Al2GeSiO7 in Cm by PBEsol => cell length a 6.352 Å, cell length b 7.838 Å, lattice parameter c 4.925 Å, ρ_calc 3.833 g/cc, ⟨dNN⟩ 1.705 Å, conventional unit-cell parameter β 109.6 deg
β-NaFeO2-type ZnGeN2 by PBEsol => cell length a 5.444 Å, cell length b 6.409 Å, lattice parameter c 5.187 Å, ρ_calc 6.094 g/cc, ⟨dNN⟩ 1.899 Å, shortest Ge–X distance (X in the first shell) 1.857 Å [expt.: a = 6.45, b = 5.462, c = 5.193 Å (ordered orthorhombic, wurtzite-derived, powder X-ray diffraction, on the paper's own axes)]
InAlAsN in Pmm2, -0.75% equibiaxial strain in (001) by PBE => cell length a 3.271 Å, cell length b 4.011 Å, lattice parameter c 5.685 Å, ρ_calc 5.136 g/cc, ⟨dNN⟩ 2.140 Å, shortest Al–X distance (X in the first shell) 1.901 Å
alpha-TeVO4 in P21/c by PBE => cell length a 5.122 Å, cell length b 5.006 Å, lattice parameter c 12.76 Å, ρ_calc 5.139 g/cc, ⟨dNN⟩ 1.866 Å, conventional unit-cell parameter β 106.6 deg [expt.: a = 5.099, b = 4.934, c = 12.672 Å (crystal structure determination, on the paper's own axes)]
Ti4Co7Ge6 in Im-3m, ε_[111] = +1%, uniaxial by PBEsol => cell length a 7.571 Å, ρ_calc 7.957 g/cc, ⟨dNN⟩ 2.431 Å, shortest Ti–X distance (X in the first shell) 2.664 Å, distance from Ti to its farthest first-shell neighbor 2.738 Å, mean ε_trans -0.230 %
Ta3Nb3Ge2 in R32 by PBEsol => cell length a 7.227 Å, lattice parameter c 8.852 Å, ρ_calc 12.03 g/cc, ⟨dNN⟩ 2.629 Å, shortest Nb–X distance (X in the first shell) 2.555 Å, distance from Nb to its farthest first-shell neighbor 3.141 Å
NbSSe in P-6m2 by PBE+D3(BJ) => cell length a 3.358 Å, lattice parameter c 12.20 Å, ρ_calc 5.686 g/cc, ⟨dNN⟩ 2.529 Å, shortest S–X distance (X in the first shell) 2.476 Å, distance from S to its farthest first-shell neighbor 2.476 Å
Mg4MnO5 in I4/mmm by PBEsol => cell length a 2.995 Å, lattice parameter c 21.40 Å, ρ_calc 4.018 g/cc, ⟨dNN⟩ 2.103 Å, shortest Mn–X distance (X in the first shell) 2.117 Å, distance from Mn to its farthest first-shell neighbor 2.212 Å
Zn3InGaO6 in R3m, at 3 GPa by PBEsol => cell length a 3.274 Å, lattice parameter c 41.22 Å, ρ_calc 6.207 g/cc, ⟨dNN⟩ 1.963 Å, shortest In–X distance (X in the first shell) 2.176 Å, distance from In to its farthest first-shell neighbor 2.180 Å
HfSn2 in P6222, +2.4% biaxial strain in the (0001) plane by r2SCAN => cell length a 5.644 Å, lattice parameter c 7.567 Å, ρ_calc 9.926 g/cc, ⟨dNN⟩ 2.999 Å, shortest Sn–X distance (X in the first shell) 2.999 Å, distance from Sn to its farthest first-shell neighbor 3.284 Å [expt.: unstrained HfSn2 (P6422): a = 5.482, c = 7.611 Å (polycrystal, powder X-ray diffraction)]
HfTiO4 in C2/m, ordered, space group C2/m, 25% unlike pairs by PBE => cell length a 10.96 Å, cell length b 3.966 Å, lattice parameter c 7.751 Å, ρ_calc 6.110 g/cc, ⟨dNN⟩ 1.960 Å, conventional unit-cell parameter β 110.5 deg [expt.: HfTiO4 (Pbcn): density = 7.21 g/cm³]
RbKCu2O4 in Amm2, -1.6% equibiaxial strain in (001) by PBEsol => cell length a 5.341 Å, cell length b 4.602 Å, lattice parameter c 11.74 Å, ρ_calc 3.632 g/cc, ⟨dNN⟩ 2.041 Å, shortest Rb–X distance (X in the first shell) 2.728 Å